Calculated properties

With MVS, we obtain for LaPdIn2Si [I4mm] (+5.4% shear strain between [001] and [100]) a D(E) averaged from about 0.2 eV below to about 0.2 eV above EF of 0.277 states/eV per atom. With DFT (PBEsol), we obtain for FeCo6Ga3 [P2_1/m] ([100] axis strained by +3%, remaining dimensions unchanged) a D(E) averaged from about 0.4 eV below to about 0.4 eV above EF of 0.860 states/eV per atom, a degree of spin polarisation around EF of -42.34 %, a maximum site-projected spin moment of 2.788 μB, an energy relative to the unstrained structure of 9.759 meV per atom and a longitudinal stress in uniaxial tension (+) or compression (−) of 8.937 GPa. Calculations on CoPt2Ni8 [C2/m] (+1% biaxial strain in the (010) plane) with vdW-DF-cx yield a magnetic moment of 0.66 μB/atom. With SevenNet-l3i5 (machine-learned potential), we obtain for V3Nb2 [R-3m] an arithmetic mean of the Voigt and Reuss shear moduli of 18.75 GPa, an E_VRH of 54.25 GPa, an elastic stiffness coefficient c11 of 199.1 GPa, an elastic stiffness coefficient c12 of 156.3 GPa, an elastic stiffness coefficient c13 of 150.5 GPa and an elastic stiffness coefficient c33 of 223.2 GPa. With r2SCAN+rVV10, we obtain for Ni2MoTe6 [C2/m] (remark: not the ground state; doubtful: the cells may differ in a second way, such as a distortion that only some of them made, so their differences needn't come from the stated change) a magnetic moment of 0.29 μB/atom. Calculations on Al5NAs2Sb2 [R3m] with MACE-MPA-0 (machine-learned potential) yield a lowest Γ-point phonon frequency excluding acoustic modes (imaginary reported as negative) of 30.97 cm⁻¹. Calculations on CuCN [P6mm] (+1.2% (11-20) biaxial strain) with r2SCAN meta-GGA yield a direction-averaged hole mass mh (harmonic mean) of 2.222 m0, an energy relative to the unstrained structure of 4.176 meV per atom and an average in-plane stress (σxx + σyy)/2 (tensile > 0) of 3.721 GPa. Calculations on La2Er2In2O [I4/mmm] with DFT (PBEsol) yield a magnetic moment of 0.74 μB/atom. With HSE06 hybrid DFT, we obtain for ErPtO2 [R-3m] (using the ErNiO2 cell parameters) a maximum site-projected spin moment of 2.934 μB. With TPSS, we obtain for zinc-blende BeS [F-43m] (+1% (001) biaxial strain) a direction-averaged hole mass mh (harmonic mean) of 0.516 m0. With r2SCAN meta-GGA, we obtain for Y2O [P-3m1] (using the Sc2O cell parameters) an average nearest-neighbour interatomic distance of 2.277 Å and an average Y-site bond length (3 nearest neighbors) of 2.277 Å. Calculations on Au9InSn2 [P-6m2] with r2SCAN meta-GGA yield a computed energy band gap of 0.00 eV. Calculations on YPdAl5 [P4/mmm] with r2SCAN meta-GGA yield a D(E) averaged from about 0.2 eV below to about 0.2 eV above EF of 0.288 states/eV per atom, an arithmetic mean of the Voigt and Reuss shear moduli of 67.72 GPa, an E_VRH of 164.6 GPa, an elastic stiffness coefficient c11 of 211.2 GPa, an elastic stiffness coefficient c12 of 19.54 GPa and an elastic stiffness coefficient c13 of 51.39 GPa. With r2SCAN meta-GGA, we obtain for InGa3Sb3As [R3m] (-1% uniaxial deformation along [11-20]) a cell volume per atom of 28.6 Å^3/atom. Calculations on cubic perovskite BaZrO3 with HSE06 hybrid DFT yield an E_form of -3.42 eV atom⁻¹. As measured, it has a formation enthalpy of -1780 kJ/mol (298 K, Barin's thermochemical tables). With DFT (PBEsol), we obtain for UReB3 [P6_3/mmc] (+1.6% uniaxial deformation along [11-20]) a cell volume per atom of 11.2 Å^3/atom. As measured, unstrained UReB3 (P63/mmc) has a volume of 11.40 Å³/atom (diffraction). Calculations on UAu2 [P6/mmm] with BEEF-vdW (remark: not the ground state; doubtful) yield a lowest Γ-point phonon frequency excluding acoustic modes (imaginary reported as negative) of 52.30 cm⁻¹. Calculations on AlGa3S4I4 [Cm] with DFT-LDA yield a direction-averaged hole mass mh (harmonic mean) of 0.708 m0. With r2SCAN meta-GGA, we obtain for Zr2TiPd2Ni2As4 [Pm] (-1.5% (001) biaxial strain) a reflectivity at 589 nm of 53.12 %, a refractive index n (λ = 589 nm) of 3.485, an imaginary part of the refractive index at 589 nm of 3.101, a refractive index n (λ = 193 nm) of 1.916 and an imaginary part of the refractive index at 193 nm of 2.040. With DFT (PBEsol), we obtain for Fe3In [Fm-3m] an average nearest-neighbour interatomic distance of 2.572 Å, a cell parameter a of 5.941 Å and an average In-site bond length (8 nearest neighbors) of 2.572 Å. Calculations on LuY5Bi6 [C2/m] with PET-OMAD-S (machine-learned potential) yield an E_form of -0.90 eV atom⁻¹. Calculations on HgZnSTe [R3m] with DFT (PBEsol) yield an arithmetic mean of the Voigt and Reuss shear moduli of 20.45 GPa, an E_VRH of 54.56 GPa, an elastic stiffness coefficient c11 of 87.02 GPa, an elastic stiffness coefficient c12 of 40.04 GPa, an elastic stiffness coefficient c13 of 35.56 GPa and an elastic stiffness coefficient c33 of 96.99 GPa. With HSE06 hybrid DFT, we obtain for chalcopyrite AgInS2 [I-42d] a cell volume per atom of 24.8 Å^3/atom. In the lab, it shows a volume of 24.16 Å³/atom (diffraction). Calculations on CS2 [P4_2/mnm] (+1.5% (001) biaxial strain) with DD-RSH-CAM yield a computed lowest direct band-gap energy E_dir of 6.011 eV. With r2SCAN meta-GGA, we obtain for Ho2CN2O2 [P-3m1] (at 20 gigapascals) (remark: doubtful) a CBM effective mass of 8.20 m0. With HSE06 hybrid DFT, we obtain for Pb4SnSe5 [R-3m] a cell volume per atom of 28.9 Å^3/atom. With HSE06+BSE, we obtain for NaSrGeNbO6 [F-43m] an exciton binding energy (lowest direct state) of 0.956 eV and an index of refraction n at a wavelength of 589 nm accounting for electron-hole attraction of 2.151. With revTPSS, we obtain for Co2Ni3 [I4/mmm] (using the Rh2Ni3 cell parameters) a magnetic moment of 1.14 μB/atom. Calculations on nevskite (BiSe) (-0.75% uniaxial deformation along [1-100]) with CAM-B3LYP yield a computed energy band gap of 0.17 eV. Calculations on C6H12N4O8Sn [P-1] with rVV10 yield a ρ of 1.990 g/cc, an average nearest-neighbour interatomic distance of 1.182 Å, a unit cell dimension b of 7.433 Å, a unit cell dimension c of 12.57 Å and an average Sn-site bond length (4 nearest neighbors) of 2.189 Å. Calculations on Fe5Cd [Cmmm] (on the lattice of Fe5Zn) with BEEF-vdW yield a magnetic moment of 1.88 μB/atom. Calculations on Co5NiGe4 [Pm] with HSE06 hybrid DFT yield a magnetic moment of 0.80 μB/atom.